DFT results

Cu3Al2Te4I (I-4m2) was studied in r2SCANh, where its ΔHf equals -0.4 eV atom⁻¹. Within r2SCAN, RbBr3 (P6222) is found to have a ΔHf of -0.9 eV atom⁻¹. In the lab, RbBr3 (Pnma) shows a formation enthalpy of -100 kcal/mol (298 K). Within r2SCAN, Ta3V2Os3 (C2) is found to have a ΔHf of -0.4 eV atom⁻¹. Within r2SCAN, Ca2LaVO6 (Cmc21) is found to have a ΔHf of -3.3 eV atom⁻¹. Within r2SCAN+D4, Si2Te3I2 (C2/m) is found to have a ΔHf of -0.2 eV atom⁻¹. Within r2SCAN+rVV10, Li2Pt3S4 (P21/c) is found to have a ΔHf of -0.8 eV atom⁻¹. Within r2SCAN, GdPt3 (Pm-3m) is found to have a ΔHf of -1.0 eV atom⁻¹. KFe3O5 (R32) was studied in r2SCAN+U, where its ΔHf equals -1.7 eV atom⁻¹. Within r2SCAN+U, FeF3 (I4/mmm) is found to have a ΔHf of -2.6 eV atom⁻¹. As measured, FeF3 (R-3c) has a formation enthalpy of -1042.3 kJ/mol (298 K). Sr4P2Te (R-3m) was studied in HSE06, where its ΔHf equals -1.4 eV atom⁻¹. SrLaNiO4 (Cmcm) was studied in r2SCAN, where its ΔHf equals -2.6 eV atom⁻¹. Within PBE, TiAl2Si (P4/nmm) is found to have a ΔHf of -0.4 eV atom⁻¹. Within r2SCAN, Cs2MnS4 (Iba2) is found to have a ΔHf of -1.0 eV atom⁻¹. ordered Cs0.75K0.25Br (I-43m) was studied in r2SCAN, where its ΔHf equals -2.0 eV atom⁻¹. Within HSEsol, CsNa3CdTe3 (Pmm2) is found to have a ΔHf of -0.9 eV atom⁻¹. Within r2SCAN+rVV10, LiMoCl4 (P2/m) is found to have a ΔHf of -1.5 eV atom⁻¹. ThMn2B2 (Fddd) was studied in r2SCAN, where its ΔHf equals -0.2 eV atom⁻¹. K4CuO2I2 (Fmmm) was studied in r2SCAN+rVV10, where its ΔHf equals -1.4 eV atom⁻¹. Mn4Al11 (P-1) was studied in r2SCAN, where its ΔHf equals -0.2 eV atom⁻¹. As measured, Mn4Al11 (P-1) has a formation enthalpy of -318.1 kJ/mol, or -0.2198 eV/atom. Within r2SCAN+rVV10, PbU2O4F4 (C2/m) is found to have a ΔHf of -3.3 eV atom⁻¹. BaRh2Ge2 (I4/mmm) was studied in PBE, where its ΔHf equals -0.7 eV atom⁻¹. Within r2SCAN+rVV10, Ba2InS3Cl (Amm2) is found to have a ΔHf of -2.0 eV atom⁻¹. Within PBE, K2CoH7 (P3m1) is found to have a ΔHf of -0.1 eV atom⁻¹. ScTiPb (I4/mmm) was studied in PBE, where its ΔHf equals -0.3 eV atom⁻¹.